Within Boltzmann equation in the hybrid HSE06, Cu3Nb2O8 in P-1 is found to have an off-diagonal share of the lattice thermal conductivity at 300 K in an HSE06 BTE calculation of 7.23 % and a mean relative phonon linewidth at 300 K (HSE06) of 2.4 %. Within Boltzmann equation in the hybrid HSE06, Sr3Ga2N4 in Pnna, No. 52 is found to have an off-diagonal share of the lattice thermal conductivity at 300 K in an HSE06 BTE calculation of 18.02 %, a maximum-to-minimum directional phonon thermal conductivity ratio at 300 K from HSE06 of 1.5, a HSE06 lattice thermal conductivity along the least conductive direction at 300 K of 2.12 W m-1 K-1, a mean relative phonon linewidth at 300 K (HSE06) of 2.4 % and a mean phonon thermal conductivity at 300 K from Boltzmann transport with the HSE06 hybrid functional of 2.63 W m-1 K-1. Within Boltzmann equation in the hybrid HSE06, ordered Mg0.25Zn0.75Se in I-42m, No. 121 is found to have an off-diagonal share of the lattice thermal conductivity at 300 K in an HSE06 BTE calculation of 1.00 %, a ratio of maximum to minimum directional lattice thermal conductivity at 300 K from the Boltzmann transport equation with HSE06 of 1.00, a lattice thermal conductivity along the least conductive direction at 300 K (BTE, HSE06) of 12.92 W m-1 K-1, an average phonon broadening relative to mode frequency at 300 K from the BTE with the HSE06 hybrid functional of 0.80 %, a mean phonon thermal conductivity at 300 K from Boltzmann transport with the HSE06 hybrid functional of 12.93 W m-1 K-1 and a directionally averaged HSE06 κ_L at 300 K with 20 nm grains of 2.84 W m-1 K-1. Within Boltzmann equation in the hybrid HSE06, ilmenite-type MgGeO3 in R-3 is found to have an off-diagonal share of the lattice thermal conductivity at 300 K in an HSE06 BTE calculation of 2.35 %, a ratio of maximum to minimum directional lattice thermal conductivity at 300 K from the Boltzmann transport equation with HSE06 of 1.29, a lattice thermal conductivity along the least conductive direction at 300 K (BTE, HSE06) of 13.68 W m-1 K-1, an average phonon broadening relative to mode frequency at 300 K from the BTE with the HSE06 hybrid functional of 1.21 % and an orientation-averaged phonon thermal conductivity at 300 K calculated with the HSE06 hybrid functional of 16.3 W m-1 K-1. Y2Te3 in Fddd, No. 70 was studied in Boltzmann equation in the hybrid HSE06, where its off-diagonal share of the lattice thermal conductivity at 300 K in an HSE06 BTE calculation equals 6.82 %, its ratio of maximum to minimum directional lattice thermal conductivity at 300 K from the Boltzmann transport equation with HSE06 equals 1.09, its lattice thermal conductivity along the least conductive direction at 300 K (BTE, HSE06) equals 2.43 W m-1 K-1, its average phonon broadening relative to mode frequency at 300 K from the BTE with the HSE06 hybrid functional equals 1.15 % and its orientation-averaged phonon thermal conductivity at 300 K calculated with the HSE06 hybrid functional equals 2.5 W m-1 K-1. Within Boltzmann equation in the hybrid HSE06, AgHf4N3 in R-3m, No. 166 is found to have an off-diagonal share of the lattice thermal conductivity at 300 K in an HSE06 BTE calculation of 1.57 % and an average phonon broadening relative to mode frequency at 300 K from the BTE with the HSE06 hybrid functional of 1.77 %. Within Boltzmann equation in the hybrid HSE06, AgCd2AlS4 in I-42m, No. 121 is found to have an off-diagonal share of the lattice thermal conductivity at 300 K in an HSE06 BTE calculation of 3.14 %, a maximum-to-minimum directional phonon thermal conductivity ratio at 300 K from HSE06 of 1.04, a HSE06 lattice thermal conductivity along the least conductive direction at 300 K of 2.77 W m-1 K-1, a mean relative phonon linewidth at 300 K (HSE06) of 2.5 % and a mean phonon thermal conductivity at 300 K from Boltzmann transport with the HSE06 hybrid functional of 2.85 W m-1 K-1. Mn4Nb2O9 in P-3c1 was studied in Boltzmann equation in the hybrid HSE06, where its off-diagonal share of the lattice thermal conductivity at 300 K in an HSE06 BTE calculation equals 19.12 % and its average phonon broadening relative to mode frequency at 300 K from the BTE with the HSE06 hybrid functional equals 3.80 %. NaZn2AlS4 in I-42m, No. 121 was studied in Boltzmann equation in the hybrid HSE06, where its off-diagonal share of the lattice thermal conductivity at 300 K in an HSE06 BTE calculation equals 2.78 %, its maximum-to-minimum directional phonon thermal conductivity ratio at 300 K from HSE06 equals 1.12, its HSE06 lattice thermal conductivity along the least conductive direction at 300 K equals 6.01 W m-1 K-1, its mean relative phonon linewidth at 300 K (HSE06) equals 1.8 % and its mean phonon thermal conductivity at 300 K from Boltzmann transport with the HSE06 hybrid functional equals 6.50 W m-1 K-1. FeCrTeO6 in P42nm, No. 102 was studied in Boltzmann equation in the hybrid HSE06, where its off-diagonal share of the lattice thermal conductivity at 300 K in an HSE06 BTE calculation equals 1.36 % and its average phonon broadening relative to mode frequency at 300 K from the BTE with the HSE06 hybrid functional equals 0.87 %. Within Boltzmann equation in the hybrid HSE06, GaGeSbO6 in P42nm, No. 102 is found to have an off-diagonal share of the lattice thermal conductivity at 300 K in an HSE06 BTE calculation of 1.75 %, a ratio of maximum to minimum directional lattice thermal conductivity at 300 K from the Boltzmann transport equation with HSE06 of 1.27, a lattice thermal conductivity along the least conductive direction at 300 K (BTE, HSE06) of 24.31 W m-1 K-1, a mean relative phonon linewidth at 300 K (HSE06) of 1.0 % and an orientation-averaged phonon thermal conductivity at 300 K calculated with the HSE06 hybrid functional of 26.47 W m-1 K-1. Within Boltzmann equation in the hybrid HSE06, CuAl3As2Se2 in P-4m2, No. 115 is found to have an off-diagonal share of the lattice thermal conductivity at 300 K in an HSE06 BTE calculation of 0.86 %, a ratio of maximum to minimum directional lattice thermal conductivity at 300 K from the Boltzmann transport equation with HSE06 of 2.21, a lattice thermal conductivity along the least conductive direction at 300 K (BTE, HSE06) of 5.21 W m-1 K-1, an average phonon broadening relative to mode frequency at 300 K from the BTE with the HSE06 hybrid functional of 1.16 % and an orientation-averaged phonon thermal conductivity at 300 K calculated with the HSE06 hybrid functional of 9.41 W m-1 K-1. YScSe3 in Cmcm was studied in Boltzmann equation in the hybrid HSE06, where its off-diagonal share of the lattice thermal conductivity at 300 K in an HSE06 BTE calculation equals 10.00 %, its ratio of maximum to minimum directional lattice thermal conductivity at 300 K from the Boltzmann transport equation with HSE06 equals 1.86, its lattice thermal conductivity along the least conductive direction at 300 K (BTE, HSE06) equals 1.63 W m-1 K-1, its average phonon broadening relative to mode frequency at 300 K from the BTE with the HSE06 hybrid functional equals 2.40 % and its orientation-averaged phonon thermal conductivity at 300 K calculated with the HSE06 hybrid functional equals 2.1 W m-1 K-1. CuGa3As2Se2 in P-4m2 was studied in Boltzmann equation in the hybrid HSE06, where its off-diagonal share of the lattice thermal conductivity at 300 K in an HSE06 BTE calculation equals 1.00 %, its ratio of maximum to minimum directional lattice thermal conductivity at 300 K from the Boltzmann transport equation with HSE06 equals 1.89, its lattice thermal conductivity along the least conductive direction at 300 K (BTE, HSE06) equals 6.08 W m-1 K-1, its average phonon broadening relative to mode frequency at 300 K from the BTE with the HSE06 hybrid functional equals 1.23 % and its orientation-averaged phonon thermal conductivity at 300 K calculated with the HSE06 hybrid functional equals 9.7 W m-1 K-1. Within Boltzmann equation in the hybrid HSE06, Y2ZrO5 in Pnma, No. 62 is found to have an off-diagonal share of the lattice thermal conductivity at 300 K in an HSE06 BTE calculation of 10.77 %, a maximum-to-minimum directional phonon thermal conductivity ratio at 300 K from HSE06 of 1.34, a HSE06 lattice thermal conductivity along the least conductive direction at 300 K of 5.46 W m-1 K-1, a mean relative phonon linewidth at 300 K (HSE06) of 2.0 % and a mean phonon thermal conductivity at 300 K from Boltzmann transport with the HSE06 hybrid functional of 6.35 W m-1 K-1. Gd2WO6 in P212121 was studied in Boltzmann equation in the hybrid HSE06, where its off-diagonal share of the lattice thermal conductivity at 300 K in an HSE06 BTE calculation equals 13.00 % and its average phonon broadening relative to mode frequency at 300 K from the BTE with the HSE06 hybrid functional equals 2.50 %. K2HfTe3 in C2/m, No. 12 was studied in Boltzmann equation in the hybrid HSE06, where its off-diagonal share of the lattice thermal conductivity at 300 K in an HSE06 BTE calculation equals 20.20 %, its ratio of maximum to minimum directional lattice thermal conductivity at 300 K from the Boltzmann transport equation with HSE06 equals 1.63, its lattice thermal conductivity along the least conductive direction at 300 K (BTE, HSE06) equals 0.51 W m-1 K-1, its average phonon broadening relative to mode frequency at 300 K from the BTE with the HSE06 hybrid functional equals 5.02 % and its orientation-averaged phonon thermal conductivity at 300 K calculated with the HSE06 hybrid functional equals 0.70 W m-1 K-1. LiY2TlO in P4/mmm, No. 123 was studied in Boltzmann equation in the hybrid HSE06, where its off-diagonal share of the lattice thermal conductivity at 300 K in an HSE06 BTE calculation equals 2.71 % and its average phonon broadening relative to mode frequency at 300 K from the BTE with the HSE06 hybrid functional equals 2.93 %. Within Boltzmann equation in the hybrid HSE06, Ruddlesden-Popper Ba2SnO4 in I4/mmm, No. 139 is found to have an off-diagonal share of the lattice thermal conductivity at 300 K in an HSE06 BTE calculation of 4.15 %, a ratio of maximum to minimum directional lattice thermal conductivity at 300 K from the Boltzmann transport equation with HSE06 of 1.36, a lattice thermal conductivity along the least conductive direction at 300 K (BTE, HSE06) of 4.30 W m-1 K-1, an average phonon broadening relative to mode frequency at 300 K from the BTE with the HSE06 hybrid functional of 2.58 % and an orientation-averaged phonon thermal conductivity at 300 K calculated with the HSE06 hybrid functional of 5.32 W m-1 K-1. Within Boltzmann equation in the hybrid HSE06, Ba2CaP2 in P21/c, No. 14 is found to have an off-diagonal share of the lattice thermal conductivity at 300 K in an HSE06 BTE calculation of 22.48 %, a maximum-to-minimum directional phonon thermal conductivity ratio at 300 K from HSE06 of 1.21, a HSE06 lattice thermal conductivity along the least conductive direction at 300 K of 0.77 W m-1 K-1, a mean relative phonon linewidth at 300 K (HSE06) of 3.1 % and a mean phonon thermal conductivity at 300 K from Boltzmann transport with the HSE06 hybrid functional of 0.87 W m-1 K-1. Within Boltzmann equation in the hybrid HSE06, MgHfO3 in R3c, No. 161 is found to have an off-diagonal share of the lattice thermal conductivity at 300 K in an HSE06 BTE calculation of 2.41 %, a ratio of maximum to minimum directional lattice thermal conductivity at 300 K from the Boltzmann transport equation with HSE06 of 1.21, a HSE06 lattice thermal conductivity along the least conductive direction at 300 K of 10.9 W m-1 K-1, an average phonon broadening relative to mode frequency at 300 K from the BTE with the HSE06 hybrid functional of 1.37 % and a mean phonon thermal conductivity at 300 K from Boltzmann transport with the HSE06 hybrid functional of 11.69 W m-1 K-1. YInN2 in Pmma was studied in Boltzmann equation in the hybrid HSE06, where its off-diagonal share of the lattice thermal conductivity at 300 K in an HSE06 BTE calculation equals 1.00 %, its ratio of maximum to minimum directional lattice thermal conductivity at 300 K from the Boltzmann transport equation with HSE06 equals 2.06, its lattice thermal conductivity along the least conductive direction at 300 K (BTE, HSE06) equals 11.88 W m-1 K-1, its average phonon broadening relative to mode frequency at 300 K from the BTE with the HSE06 hybrid functional equals 2.40 % and its orientation-averaged phonon thermal conductivity at 300 K calculated with the HSE06 hybrid functional equals 17.3 W m-1 K-1. Within Boltzmann equation in the hybrid HSE06, BaZrTe3 in Pnma is found to have an off-diagonal share of the lattice thermal conductivity at 300 K in an HSE06 BTE calculation of 13.65 % and an average phonon broadening relative to mode frequency at 300 K from the BTE with the HSE06 hybrid functional of 2.87 %. Within Boltzmann equation in the hybrid HSE06, o-P2O5 is found to have an off-diagonal share of the lattice thermal conductivity at 300 K in an HSE06 BTE calculation of 10.78 %, a ratio of maximum to minimum directional lattice thermal conductivity at 300 K from the Boltzmann transport equation with HSE06 of 2.02, a lattice thermal conductivity along the least conductive direction at 300 K (BTE, HSE06) of 2.65 W m-1 K-1, an average phonon broadening relative to mode frequency at 300 K from the BTE with the HSE06 hybrid functional of 2.09 % and an orientation-averaged phonon thermal conductivity at 300 K calculated with the HSE06 hybrid functional of 3.75 W m-1 K-1. CaLaAlO4 in I4mm, No. 107 was studied in Boltzmann equation in the hybrid HSE06, where its off-diagonal share of the lattice thermal conductivity at 300 K in an HSE06 BTE calculation equals 8.20 %, its ratio of maximum to minimum directional lattice thermal conductivity at 300 K from the Boltzmann transport equation with HSE06 equals 1.51, its HSE06 lattice thermal conductivity along the least conductive direction at 300 K equals 4.76 W m-1 K-1, its average phonon broadening relative to mode frequency at 300 K from the BTE with the HSE06 hybrid functional equals 3.13 % and its mean phonon thermal conductivity at 300 K from Boltzmann transport with the HSE06 hybrid functional equals 6.39 W m-1 K-1. defect chalcopyrite ZnIn2Te4 was studied in Boltzmann equation in the hybrid HSE06, where its off-diagonal share of the lattice thermal conductivity at 300 K in an HSE06 BTE calculation equals 1.24 %, its ratio of maximum to minimum directional lattice thermal conductivity at 300 K from the Boltzmann transport equation with HSE06 equals 1.12, its lattice thermal conductivity along the least conductive direction at 300 K (BTE, HSE06) equals 3.48 W m-1 K-1, its average phonon broadening relative to mode frequency at 300 K from the BTE with the HSE06 hybrid functional equals 0.98 %, its mean phonon thermal conductivity at 300 K from Boltzmann transport with the HSE06 hybrid functional equals 3.62 W m-1 K-1 and its directionally averaged HSE06 κ_L at 300 K with 20 nm grains equals 0.997 W m-1 K-1. In the lab, ZnIn2Te4 (I-4) shows a thermal conductivity of 2.1 W/(m K) (300 K). wolframite-type MnMoO4 in P2/c was studied in Boltzmann equation in the hybrid HSE06, where its off-diagonal share of the lattice thermal conductivity at 300 K in an HSE06 BTE calculation equals 13.19 % and its average phonon broadening relative to mode frequency at 300 K from the BTE with the HSE06 hybrid functional equals 3.41 %. Within Boltzmann equation in the hybrid HSE06, Y2CTe in P63/mmc, No. 194 is found to have an off-diagonal share of the lattice thermal conductivity at 300 K in an HSE06 BTE calculation of 3.49 % and an average phonon broadening relative to mode frequency at 300 K from the BTE with the HSE06 hybrid functional of 2.43 %. Within Boltzmann equation in the hybrid HSE06, VOF in Pmn21, No. 31 is found to have an off-diagonal share of the lattice thermal conductivity at 300 K in an HSE06 BTE calculation of 5.77 % and an average phonon broadening relative to mode frequency at 300 K from the BTE with the HSE06 hybrid functional of 1.23 %. ordered Mg0.25Zn0.75O in R3m, No. 160 was studied in Boltzmann equation in the hybrid HSE06, where its off-diagonal share of the lattice thermal conductivity at 300 K in an HSE06 BTE calculation equals 1.44 %, its ratio of maximum to minimum directional lattice thermal conductivity at 300 K from the Boltzmann transport equation with HSE06 equals 1.40, its lattice thermal conductivity along the least conductive direction at 300 K (BTE, HSE06) equals 29.21 W m-1 K-1, its average phonon broadening relative to mode frequency at 300 K from the BTE with the HSE06 hybrid functional equals 0.80 % and its orientation-averaged phonon thermal conductivity at 300 K calculated with the HSE06 hybrid functional equals 37.0 W m-1 K-1. ErZn3P3 in P63/mmc, No. 194 was studied in Boltzmann equation in the hybrid HSE06, where its off-diagonal share of the lattice thermal conductivity at 300 K in an HSE06 BTE calculation equals 5.31 %, its ratio of maximum to minimum directional lattice thermal conductivity at 300 K from the Boltzmann transport equation with HSE06 equals 4.50, its lattice thermal conductivity along the least conductive direction at 300 K (BTE, HSE06) equals 1.09 W m-1 K-1, its average phonon broadening relative to mode frequency at 300 K from the BTE with the HSE06 hybrid functional equals 4.16 % and its orientation-averaged phonon thermal conductivity at 300 K calculated with the HSE06 hybrid functional equals 3.63 W m-1 K-1. TlP5 in Pmc21, No. 26 was studied in Boltzmann equation in the hybrid HSE06, where its off-diagonal share of the lattice thermal conductivity at 300 K in an HSE06 BTE calculation equals 20.00 %, its average phonon broadening relative to mode frequency at 300 K from the BTE with the HSE06 hybrid functional equals 7.10 % and its orientation-averaged phonon thermal conductivity at 300 K calculated with the HSE06 hybrid functional equals 0.70 W m-1 K-1.